Calculated properties

Compound  Space group  Case  Functional  Remark  Result  observed
HfSn3S5Te3  P3m1  -  mBEEF  doubtful: it includes the strain energy of another functional's geometry  formation energy -0.49 eV/atom  -
Co3Cu3Sn2  Amm2  -  vdW-DF2  doubtful: it includes the strain energy of another functional's geometry  formation energy 0.42 eV/atom  -
WNb3Se8  P-6m2  -  LAK  -  calculated band gap 0.00 eV  -
Mo2MnS2Se4  P3m1  -  DFT (LDA)  not the ground state  volume 18.6 Å³/atom  -
MgSc3Ru6Ni2  R3m  -  DFT-PBEsol  -  volume 15.1 Å³/atom  -
rock-salt TiC  Fm-3m  +0.5% uniaxial strain along [110]  TM  -  volume 10.1 Å³/atom  unstrained TiC (Fm-3m): volume 10.13 Å³/atom (diffraction)
Cu2GeSe2Te  Imm2  -  hybrid DFT (HSE06)  doubtful  calculated smallest direct gap 0.605 eV  -
BaAg2SnSe3Te  P1  -  hybrid DFT (HSE06)  -  formation energy -0.82 eV/atom  -
WGaF6  F-43m  -  DFT (r2SCAN)  -  density 4.206 g/cm³; mean distance to the nearest neighbour 2.028 Å; mean distance from the F site to its first shell of neighbours 1.896 Å  -
YTaO4  P2_1  -  DFT (r2SCAN)  doubtful: it includes the strain energy of another functional's geometry  formation energy -3.51 eV/atom  YTaO4 (M' monoclinic, P2/c): formation enthalpy -2067 kJ/mol (powder, 298 K, oxide melt solution calorimetry with literature oxide enthalpies)
Ag2HfWO6  R3  -  RPA@r²SCAN  -  formation energy -1.99 eV/atom  -
TiSi2O6  C2  +3.6% shear strain between [001] and [010]  rigid-ion Morse (force field)  -  energy relative to the unstrained cell 1.673 meV/atom; shear stress 1.042 GPa  -